DFT results

| Compound | Space group | Case | Functional | Result | experiment |
|---|---|---|---|---|---|
| Zr4AgC2Bi | P-6m2 | - | SOGGA | reflectance at 589 nm 49.83 %; real part of the complex refractive index at 589 nm 2.719; optical extinction coefficient at a wavelength of 589 nm 2.801; real part of the complex refractive index at 193 nm 1.677; optical extinction coefficient at a wavelength of 193 nm 2.398 | - |
| BaBiO3 | Pm-3m | at 2 GPa | LAK | reflectance at 589 nm 1.496 %; real part of the complex refractive index at 589 nm 1.252; optical extinction coefficient at a wavelength of 589 nm 0.112; real part of the complex refractive index at 193 nm 2.322; optical extinction coefficient at a wavelength of 193 nm 0.785 | - |
| Ga<sub>2</sub>InNAsP | Pm, #6 | - | r2SCAN+rVV10 | reflectance at 589 nm 28.89 %; real part of the complex refractive index at 589 nm 3.281; optical extinction coefficient at a wavelength of 589 nm 0.358; real part of the complex refractive index at 193 nm 1.711; optical extinction coefficient at a wavelength of 193 nm 2.459 | - |
| Pd<sub>2</sub>LaIn | R-3m, #166 | - | r2SCAN | reflectance at 589 nm 47.01 %; real part of the complex refractive index at 589 nm 2.149; optical extinction coefficient at a wavelength of 589 nm 2.511; real part of the complex refractive index at 193 nm 1.259; optical extinction coefficient at a wavelength of 193 nm 1.747 | - |
| PtSbS | P2<sub>1</sub>3, #198 | at p = 6 GPa | LAK | reflectance at 589 nm 32.65 %; optical extinction coefficient at a wavelength of 193 nm 2.013 | - |
| Ru<sub>2</sub>Si | P-62m, #189 | - | r2SCAN | reflectance at 589 nm 64.33 %; real part of the complex refractive index at 589 nm 2.677; real part of the complex refractive index at 193 nm 1.793 | - |
| Ba2AgIn2O6 | C2/m | - | PBEsol | reflectance at 589 nm 15.91 %; real part of the complex refractive index at 589 nm 2.315; optical extinction coefficient at a wavelength of 589 nm 0.151; real part of the complex refractive index at 193 nm 1.906; optical extinction coefficient at a wavelength of 193 nm 0.796 | - |
| MgSiO3 post-perovskite | Cmcm | at 1.5 GPa | r2SCAN | reflectance at 589 nm 7.590 %; real part of the complex refractive index at 589 nm 1.760; optical extinction coefficient at a wavelength of 589 nm 0.000; real part of the complex refractive index at 193 nm 1.968; optical extinction coefficient at a wavelength of 193 nm 0.049 | MgSiO3 (clinoenstatite) at ambient pressure: refractive index 1.66 (at 589 nm, single listed index) |
| TiSnPtSe6 | P3m1 | -1% uniaxial strain along [1-100] | r2SCAN+rVV10 | reflectance at 589 nm 43.52 %; real part of the complex refractive index at 589 nm 3.753; optical extinction coefficient at a wavelength of 589 nm 1.997; real part of the complex refractive index at 193 nm 2.314; optical extinction coefficient at a wavelength of 193 nm 2.078 | - |
| Al<sub>5</sub>W<sub>2</sub>Ta | P4/mmm, #123 | - | TASK | reflectance at 589 nm 50.92 %; real part of the complex refractive index at 589 nm 3.950; optical extinction coefficient at a wavelength of 589 nm 2.773; real part of the complex refractive index at 193 nm 1.845; optical extinction coefficient at a wavelength of 193 nm 2.005 | - |
| stannite SnHgCu<sub>2</sub>Se<sub>4</sub> | I-42m, #121 | +2.4% biaxial strain parallel to (001) | r2SCAN | reflectance at 589 nm 26.64 %; real part of the complex refractive index at 589 nm 2.611; optical extinction coefficient at a wavelength of 589 nm 1.095; real part of the complex refractive index at 193 nm 2.087; optical extinction coefficient at a wavelength of 193 nm 1.703 | - |
| ZnCuO<sub>2</sub> | P3m1, #156 | - | r2SCAN | reflectance at 589 nm 9.332 %; real part of the complex refractive index at 589 nm 0.979; optical extinction coefficient at a wavelength of 589 nm 0.634; real part of the complex refractive index at 193 nm 1.823; optical extinction coefficient at a wavelength of 193 nm 0.498 | - |
| AlB2As3 | P63mc | on the lattice of AlB2P3 | r2SCAN | reflectance at 589 nm 29.59 %; real part of the complex refractive index at 589 nm 3.374; optical extinction coefficient at a wavelength of 589 nm 0.185; real part of the complex refractive index at 193 nm 2.487; optical extinction coefficient at a wavelength of 193 nm 3.496 | - |
| Y2Pt4ZnGa3 | P-4m2 | - | r2SCAN | reflectance at 589 nm 61.51 %; real part of the complex refractive index at 589 nm 1.901; optical extinction coefficient at a wavelength of 589 nm 3.367; optical extinction coefficient at a wavelength of 193 nm 1.816 | - |
| AlIn<sub>3</sub>P<sub>2</sub>Sb<sub>2</sub> | P3m1, #156 | -0.5% biaxial strain parallel to (10-10) | r2SCAN | reflectance at 589 nm 35.59 %; real part of the complex refractive index at 589 nm 3.906; optical extinction coefficient at a wavelength of 589 nm 0.434; real part of the complex refractive index at 193 nm 1.131; optical extinction coefficient at a wavelength of 193 nm 2.357 | - |
| Ni3CuAl4 | Pmmm | - | r2SCAN | reflectance at 589 nm 46.15 %; real part of the complex refractive index at 589 nm 3.185; optical extinction coefficient at a wavelength of 589 nm 2.478; real part of the complex refractive index at 193 nm 1.496; optical extinction coefficient at a wavelength of 193 nm 2.317 | - |
| Al<sub>4</sub>Ga<sub>2</sub>As<sub>3</sub>N<sub>3</sub> | P3m1, #156 | - | PBEsol | reflectance at 589 nm 26.46 %; real part of the complex refractive index at 589 nm 3.076; optical extinction coefficient at a wavelength of 589 nm 0.341; real part of the complex refractive index at 193 nm 1.596; optical extinction coefficient at a wavelength of 193 nm 2.436 | - |
| PtNi<sub>4</sub>Ti | F-43m, #216 | at p = 10 GPa | PBEsol | reflectance at 589 nm 64.35 %; real part of the complex refractive index at 589 nm 3.252; optical extinction coefficient at a wavelength of 589 nm 4.290; real part of the complex refractive index at 193 nm 0.928; optical extinction coefficient at a wavelength of 193 nm 1.989 | - |
| CuRbSe | P6<sub>3</sub>/mmc, #194 | - | HSE06 | reflectance at 589 nm 18.30 %; real part of the complex refractive index at 589 nm 2.455; optical extinction coefficient at a wavelength of 589 nm 0.287; real part of the complex refractive index at 193 nm 2.089; optical extinction coefficient at a wavelength of 193 nm 0.978 | - |
| chalcopyrite SnCdAs<sub>2</sub> | - | biaxially strained by +1.5% in the (110) plane, cell otherwise fixed | PBEsol | reflectance at 589 nm 37.39 %; real part of the complex refractive index at 589 nm 3.258; optical extinction coefficient at a wavelength of 589 nm 1.639; real part of the complex refractive index at 193 nm 0.986; optical extinction coefficient at a wavelength of 193 nm 2.237 | unstrained SnCdAs2 (I-42d): refractive index 3.7 (experimental value quoted from a compilation) |
| Tl<sub>2</sub>Ba<sub>3</sub>O<sub>6</sub> | I4/mmm, #139 | - | r2SCAN | reflectance at 589 nm 16.43 %; real part of the complex refractive index at 589 nm 2.241; optical extinction coefficient at a wavelength of 589 nm 0.472; real part of the complex refractive index at 193 nm 2.022; optical extinction coefficient at a wavelength of 193 nm 0.980 | - |
| FeNiSe | P-3m1 | - | rev-vdW-DF2 | reflectance at 589 nm 51.32 %; real part of the complex refractive index at 589 nm 2.868; optical extinction coefficient at a wavelength of 589 nm 2.933; real part of the complex refractive index at 193 nm 1.773; optical extinction coefficient at a wavelength of 193 nm 1.648 | - |
| Bi<sub>2</sub>AlGa | Aem2, #39 | - | HLE16 | reflectance at 589 nm 42.84 %; real part of the complex refractive index at 589 nm 3.197; optical extinction coefficient at a wavelength of 589 nm 2.181; real part of the complex refractive index at 193 nm 0.822; optical extinction coefficient at a wavelength of 193 nm 1.891 | - |
| WAg<sub>2</sub>Br<sub>6</sub> | R-3, #148 | - | rev-vdW-DF2 | reflectance at 589 nm 14.38 %; real part of the complex refractive index at 589 nm 2.046; optical extinction coefficient at a wavelength of 589 nm 0.529; real part of the complex refractive index at 193 nm 2.260; optical extinction coefficient at a wavelength of 193 nm 1.270 | - |